Calculated properties

## Ru4IrCoSi2 in P-4m2
DFT (r2SCAN) results
remark: doubtful
formation energy: -0.04 eV/atom

## Rb2MoF6 in P-3m1
HSE12s results
magnetic moment: 0.22 μB/atom

## NbOCl2 in C2/m
r2SCAN+rVV10 results
lattice constant a: 12.89 Å
lattice constant b: 3.830 Å
lattice constant c: 6.701 Å
density: 3.751 g/cm³
mean distance to the nearest neighbour: 2.196 Å
β of the conventional cell: 105.7 °

## ZrIrPb in P-62m
DFT (PBEsol) results
remark: without LO-TO splitting
highest zone-center phonon: 184 cm-1

## Li9NS3 in Pm-3m
hybrid DFT (HSE06) results
formation energy: -1.12 eV/atom

## RbGdS2 in P6_3/mmc
hybrid DFT (HSE06) results
volume: 28.0 Å³/atom
experimental value: RbGdS2 (R-3m): volume = 27.71 Å³/atom (293 K, diffraction)

## TlNbO4 in P2/c, on the lattice of InNbO4
DSH results
computed band gap: 4.53 eV

## MnNiV2O7 in C2, -4.5% uniaxial strain along [001]
MACE-MPA-0 (machine-learned potential) results
remark: not the ground state
energy relative to the unstrained cell: 8.136 meV/atom
uniaxial stress, positive in tension: -4.171 GPa

## barium peroxide (BaO2) in I4_1/amd
PET-OMat-S (machine-learned potential) results
remark: doubtful: it relaxed to a cell whose proportions differ from the given one's by over 8%
volume: 26.9 Å³/atom
experimental value: BaO2 (I4/mmm): volume = 16.33 Å³/atom (diffraction)

## MgAu2SnS4 in P-42m
OFR2 results
computed band gap: 0.00 eV

## CdI2-type nickel dioxide, under +2.25% shear between [11-20] and [1-100]
DFT (LDA) results
energy relative to the unstrained cell: 2.021 meV/atom
shear stress: 3.178 GPa

## Sc3AsSeS in Imm2
MS-B86bl results
density of states within about 0.2 eV of the Fermi level: 0.451 states/eV per atom